First-principles data

DFT-PBEsol run on Ga3V3N8 (P-6), uniaxially strained by +3% along [0001] finished: lattice constant a = 8.059 Å, lattice constant c = 3.231 Å, density = 4.332 g/cm³, mean distance to the nearest neighbour = 1.792 Å, shortest distance from N to its first shell of neighbours = 1.731 Å, longest distance from N to its first shell of neighbours = 1.986 Å
SevenNet-l3i5 (machine-learned potential) run on Cs2LiGaBr6 (P4/mmm) finished: formation energy = -1.4 eV/atom
rev-vdW-DF2 run on Zn5Ge3O8 (Cm) finished: mean distance from the Zn site to its 4 nearest neighbours = 2.068 Å
DFT-PBE run on VPd3 (I4/mmm), in the MnPd3 lattice finished: density of states within about 0.2 eV of the Fermi level = 1.048 states/eV per atom, spin polarisation near the Fermi level = 68.59 %, largest spin moment on one atom = 1.110 μB
DFT-PBEsol run on Y2Sc4AlN7 (I4mm) finished: calculated band gap = 0.0 eV
DFT (r2SCAN) run on MgSnAs2 (I-42d), on the lattice of MgGeAs2 finished: elastic constant C33 = 89.43 GPa, elastic constant C44 = 35.51 GPa, Poisson's ratio (Hill average) = 0.384, longitudinal speed of sound in a polycrystal = 4.795 km/s, transverse speed of sound in a polycrystal = 2.083 km/s, elastic Debye temperature = 240.7 K
HSE06@PBE run on cassiterite (SnO2), biaxially strained by +1.6% in the (001) plane finished: calculated band gap = 2.7 eV; vs observed: unstrained SnO2 (rutile, P42/mnm): band gap 3.8 eV (powder, UV-vis-NIR diffuse reflectance)
DFT-PBE run on TaC (P63/mmc), at 10 GPa finished: density of states at the Fermi level = 0.312 states/eV per atom, mean Fermi velocity = 6.361 10⁵ m/s
DFT (r2SCAN) run on BaTiO3 (C2221) finished: calculated smallest direct gap = 2.571 eV; vs observed: BaTiO3 (tetragonal, P4mm): smallest direct gap 3.05 eV (single crystal, 298 K, from k^2 extrapolation, optical absorption edge)
DFT-PBEsol run on Hf2ZrTiO8 (Pm), +4.5% biaxial strain in (010), no Poisson relaxation finished: mean in-plane stress, positive in tension = 14.91 GPa
HSEsol run on CdZnO2 (P-4m2) finished: calculated band gap = 1.3 eV
PBE+U run on Co5SbO8 (R-3m) finished: formation energy = -1.5 eV/atom
HSE06@PBE run on GeSiO4 (P321) finished: calculated band gap = 5.5 eV
DFT-PBEsol run on CdZnTe2 (Cm), biaxially strained by +1.5% in the (001) plane finished: calculated band gap = 0.8 eV
DFT-PBE run on Ta2Si (I4/mcm), +3% biaxial strain in the (100) plane finished: density of states within about 0.2 eV of the Fermi level = 0.531 states/eV per atom
DFT-PBEsol run on γ-CuI (F-43m), -2.25% biaxial strain in the (111) plane finished: mean electron effective mass = 0.14 m_e; vs observed: unstrained CuI (F-43m): electron mass 0.33 m_e
rigid-ion Morse (force field) run on Ba2TiSnO6 (Fm-3m) finished: volume = 13 Å³/atom
DFT-PBEsol run on CrTe2 (Pa-3), alternating spin-up and spin-down (001) planes finished: density = 7.499 g/cm³, mean distance to the nearest neighbour = 2.666 Å
PBE+D3(BJ) run on SnGeSSe3 (Pm), +2.4% biaxial strain in the (001) plane finished: longest distance from Ge to its first shell of neighbours = 2.650 Å, strain normal to the (001) plane = -3.607 %
MACE-MPA-0+D3(BJ) (machine-learned potential) run on Mo3WS8 (Imm2), uniaxially strained by -0.75% along [001] finished: volume = 18 Å³/atom
r²SCAN+D3(BJ)-ATM run on rutile GeO2 (P42/mnm), at 5 GPa (remark: without LO-TO splitting) finished: highest zone-center phonon frequency = 886 cm-1; vs observed: GeO2 (rutile, P42/mnm) at ambient pressure: highest zone-centre phonon 870 cm⁻¹ (single crystal, nonpolarized backscattering Raman)
SevenNet-0 (machine-learned potential) run on Pt3PdSi4 (Pm), uniaxially strained by +2% along [100] finished: volume = 15 Å³/atom
rVV10 run on ZrTe2 (P-3m1), on the lattice of IrTe2 finished: calculated band gap = 0.0 eV
HSE06@PBE run on GaPN2O (Cm), biaxially strained by -3% in the (001) plane finished: calculated band gap = 5.7 eV